{"formula": "CrW3C2N2", "sg": "P3m1", "xc": "PBEsol", "remark": "without LO-TO splitting", "highest optical phonon frequency at Γ [cm⁻¹]": 733}
{"formula": "Ti4Si2SnPb", "sg": "P2/m", "xc": "r²SCAN", "mean bond length between the Si site and its 6 nearest neighbours [angstrom]": 2.480}
{"formula": "hexagonal WC", "sg": "P-6m2", "case": "+0.75% biaxial strain in the (11-20) plane", "xc": "r²SCAN+SOC", "density of states within about 0.2 eV of the Fermi energy [states/eV per atom]": 0.129, "strain energy [meV atom⁻¹]": 3.363, "mean in-plane normal stress in the tension-positive convention [GPa]": 6.827}
{"formula": "S1 Se5 Ti1 V2", "sg": "P3m1, trigonal", "xc": "LDA", "density of states within about 0.2 eV of the Fermi energy [states/eV per atom]": 0.577, "spin polarization ratio near the Fermi energy [%]": 8.13, "maximum local spin moment [μB]": 0.813}
{"formula": "In3 Se4", "sg": "R-3m, rhombohedral", "xc": "rVV10", "ΔEf [eV atom⁻¹]": -0.48}
{"formula": "ZrTi2NiSi4", "sg": "Pm", "xc": "PBEsol", "V/N [A^3/atom]": 15.1}
{"formula": "Al5 B1 In2 N8", "sg": "Cm, monoclinic", "xc": "PBEsol", "CBM effective mass [m_0]": 0.26}
{"formula": "Ti2MnIr2PdIn2", "sg": "P-4m2", "xc": "RPA@r²SCAN", "ΔEf [eV atom⁻¹]": -0.53}
{"formula": "Sb2AsTe", "sg": "R-3m", "xc": "TM", "computed bandgap energy [eV]": 0.00}
{"formula": "monoclinic barium bismuthate", "sg": "C2/m, monoclinic", "case": "+3% uniaxial deformation along [001]", "xc": "PBEsol", "V/N [A^3/atom]": 16.6, "expt.": "unstrained BaBiO3 (C2/m): volume 16.42 Å³/atom (diffraction)"}
{"formula": "YMnNi4", "sg": "F-43m", "xc": "PET-OMat-S (machine-learned potential)", "ΔEf [eV atom⁻¹]": -0.28}
{"formula": "Li3MgW2Pd18", "sg": "I4mm", "xc": "HSE06", "density of states within about 0.4 eV of the Fermi energy [states/eV per atom]": 0.532}